Computed values

## PdZn3 (space group I4/mmm)
DFT-HSE06 results
calculated band gap Eg: 0.00 eV

## Mg4Au3Ge (space group C2/m, No. 12)
MGGAC results
calculated band gap Eg: 0.00 eV

## Cr2In4Se7S (space group Cm, No. 8)
DFT-PBEsol results
calculated band gap Eg: 0.00 eV

## BeCdSe2(110) surface (space group I-42d, No. 122), 4.0 Å film
DFT-HSE06 results
calculated band gap Eg: 3.63 eV

## barium trisulfide (space group Aea2, No. 41)
DFT (LDA) results
calculated band gap Eg: 0.94 eV
observed: BaS3 (P-421m): band gap 2.6 eV (film, 295 K, optical transmission)

## Ca4Zn4As3PH4 (space group Cm, No. 8)
GW (G₀W₀@PBEsol) results
calculated band gap Eg: 1.66 eV

## SrPtGa(11-20) surface (space group P-6m2, No. 187), 4.3 Å film
DFT-HSE06 results
calculated band gap Eg: 0.00 eV

## CsIF(110) surface (space group I4/mmm, No. 139), 6.2 Å film
DFT-HSE06 results
calculated band gap Eg: 3.46 eV

## RbNa2NiO2(100) surface (space group I4/mmm, No. 139), 4.6 Å film
HISS results
calculated band gap Eg: 1.81 eV

## Sc2Mn3Zn4 (space group Fmmm, No. 69)
DFT-HSE06 results
calculated band gap Eg: 0.00 eV

## CaMgYZn, film with its surfaces parallel to the (110) planes, about 10 Å thick, with Ba for the outermost Ca
vdW-DF3-opt1 results
calculated band gap Eg: 0.00 eV

## MnCoPd2Ni8 (space group P-1, No. 2)
HSEsol results
calculated band gap Eg: 0.00 eV

## Zr4C2TeSe(11-20) surface (space group P-6m2, No. 187), 6.9 Å film
DFT-HSE06 results
calculated band gap Eg: 0.00 eV

## Fe3GaAl2 (space group P4/mmm, No. 123)
DFT-HSE06 results
calculated band gap Eg: 0.00 eV

## ScZrZn3 (space group Cmcm), (001) surface, 8.5 Å film
DFT-HSE06 results
calculated band gap Eg: 0.00 eV

## Fe2PtNi6 (space group C2/m, No. 12)
PBEsol+DMFT results
calculated band gap Eg: 0.00 eV

## Co5Al6 (space group Immm, No. 71)
OFR2 results
calculated band gap Eg: 0.00 eV

## AgCoTe2 (space group R-3m, No. 166)
DFT-HSE06 results
calculated band gap Eg: 0.00 eV

## Sc3Ir2Cu(100) surface (space group Cmmm, No. 65), 9.1 Å film
DFT-PBEsol results
calculated band gap Eg: 0.00 eV

## Mn2GeSe4(101) surface (space group I-42m, No. 121), 10.1 Å film
DFT-r2SCAN results
remark: not the ground state
calculated band gap Eg: 1.00 eV

## arsenic trioxide (space group P21, No. 4), atomically thin sheet, 2 layers
r2SCAN+D3(BJ) results
calculated band gap Eg: 4.07 eV
observed: bulk As2O3 (phase not stated): band gap 4.0 eV

## Y3PtIn3Sn2, film with its surfaces parallel to the (10-10) planes, about 13 Å thick (on the ordered crystal's own axes)
HSE12s+SOC results
calculated band gap Eg: 0.00 eV

## Sc6Ag5Sn(001) surface (space group Immm, No. 71), 21.7 Å film
rev-vdW-DF2 results
calculated band gap Eg: 0.00 eV

## silver selenide(010) surface (space group Pnma, No. 62), 4.8 Å film
DFT-HSE06 results
calculated band gap Eg: 2.90 eV
observed: bulk Ag2Se (P212121): band gap 0.07 eV (approximate)